formula  symmetry  case  functional  remark  result  lab value
Rb2Au6P2IBr  P3m1  1 + 1 superlattice  GGA-PBEsol  -  density 7.565 g/cm^3; average nearest-neighbor distance 2.582 angstrom; unit cell dimension a 5.869 angstrom; c-axis length 11.93 angstrom; average bond length from Br to its 3 closest atoms 2.687 angstrom  -
Zn2PI  -  nanosheet, parallel bilayer, I-on-P stacking  PBE+D3  doubtful  E_vac − E_VBM 4.40 eV  -
NiPdSi2  P2_1/m  -  MACE-MPA-0 (machine-learned potential)  -  cell volume per atom 13.4 Å³ per atom  -
ordered GaP0.5Sb0.5  P-4m2  -  GGA-PBE  -  formation energy per atom -0.22 eV per atom  -
Hf2Zr2CN3  Cm  periodic 4/4 multilayer  MS2  doubtful: it includes the strain energy of another functional's geometry  formation energy per atom -1.68 eV per atom  -
TaNbC2  P-6m2  -  GGA-PBEsol  -  D(E) averaged from about 0.4 eV below to about 0.4 eV above E_F 0.745 states/eV per atom  -
In2Ga2P2BiSb  P3m1  1 + 1 superlattice  GGA-PBEsol  -  formation energy per atom 0.01 eV per atom  -
HfSnCl8  P2  periodic 1/1 multilayer  r²SCAN  -  effective mass of electrons 2.80 m0  -
NbSiC2  P63mc  -  PET-OMAD-S (machine-learned potential)  -  elastic stiffness constant C44 43.19 GPa  -
Ba2TiRuO6  P4/mmm  -  DFT-LDA  -  magnetic moment 0.01 μ_B/atom  -
ordered ZnTe0.25Se0.25S0.5  Cm  periodic 1/1 multilayer  r²SCAN  -  average bond length from Se to its 4 closest atoms 2.463 angstrom; average bond length from Te to its 4 closest atoms 2.574 angstrom  -
Sc2PBi  R-3m  -  PET-OMat-S (machine-learned potential)  -  cell volume per atom 22.6 Å³ per atom  -
rutile SnO2  P4_2/mnm  -  DFT-LDA  -  cell volume per atom 11.7 Å³ per atom  volume 11.92 Å³/atom (diffraction)
Ge  -  -  GGA-PBEsol  -  density 5.289 g/cm^3; average nearest-neighbor distance 2.456 angstrom; unit cell dimension a 5.671 angstrom; average bond length from Ge to its 4 closest atoms 2.456 angstrom  density 5.323 g/cm³ (diamond cubic, 293 K), a = 5.66 Å (diamond, 300 K)
CoCl2  -  sheet  DFT-LDA  -  maximum local spin moment 2.405 μ_B  -
CoRhNi2Cu2  P3m1  periodic 1/1 multilayer  DFT-LDA  -  D(E) averaged from about 0.4 eV below to about 0.4 eV above E_F 1.188 states/eV per atom; spin polarization near the Fermi level -38.55 %; maximum local spin moment 1.582 μ_B  -
Hf4CN  P-421m  2 + 2 superlattice  MACE-MPA-0 (machine-learned potential)  -  cell volume per atom 15.9 Å³ per atom  -
BiSb  P2/m  3 + 3 superlattice  GGA-PBE  -  cell volume per atom 34.4 Å³ per atom  -
MnCdPI  P3m1  -  DFT-LDA  -  magnetic moment 0.93 μ_B/atom  -
PtO2  -  nanosheet, parallel-stacked bilayer with O directly above non-interfacial O  rSCAN  -  E_vac − E_VBM 7.40 eV  -
VMoN2  P-6m2  -  GGA-PBEsol  -  D(E) averaged from about 0.4 eV below to about 0.4 eV above E_F 0.428 states/eV per atom  -
NaCl-type CaSe  -  -  GGA-PBEsol  -  density 3.897 g/cm^3; average nearest-neighbor distance 2.938 angstrom; unit cell dimension a 5.876 angstrom; average bond length from Se to its 6 closest atoms 2.938 angstrom  density 3.82 g/cm³, a = 5.924 Å
ordered Mg0.5Zn0.5SiS3  P1  periodic 1/1 multilayer  GGA-PBEsol  -  formation energy per atom -0.79 eV per atom  -
PdPtSi2  Pmn2_1  periodic 2/2 multilayer  GGA-PBEsol  -  cell volume per atom 14.7 Å³ per atom  -
Al2Ga2N2PAs  P1  periodic 2/2 multilayer  r²SCAN  -  D(E) averaged from about 0.4 eV below to about 0.4 eV above E_F 0.088 states/eV per atom  -
Hf2CN  P4/mmm  periodic 3/3 multilayer  PET-OMat-S (machine-learned potential)  -  cell volume per atom 12.1 Å³ per atom  -
CdMnS2  P3m1  -  GGA-PBE  -  calculated E_g 0.46 eV  Mn0.5Cd0.5S (alloy): optical gap 2.24 eV (powder, direct-gap plot, (αhν)^2, diffuse reflectance Tauc plot)
Co2Ir2NiCu3  P1  periodic 2/2 multilayer  GGA-PBE  -  D(E) averaged from about 0.4 eV below to about 0.4 eV above E_F 1.105 states/eV per atom; spin polarization near the Fermi level -37.28 %; maximum local spin moment 1.832 μ_B  -
Nb3AsP2  Imm2  -  r²SCAN  -  calculated E_g 0.00 eV  -
HfSe2  -  nanosheet, parallel-stacked bilayer with Se directly above non-interfacial Se  revTPSS  -  E_vac − E_VBM 5.55 eV  -
SrPdPt  Imma  periodic 1/1 multilayer  WC  -  D(E) averaged from about 0.4 eV below to about 0.4 eV above E_F 0.519 states/eV per atom  -
Li2Mg2BiAs  P4mm  periodic 1/1 multilayer  GGA-PBE  doubtful: it includes the strain energy of another functional's geometry  formation energy per atom -0.50 eV per atom  -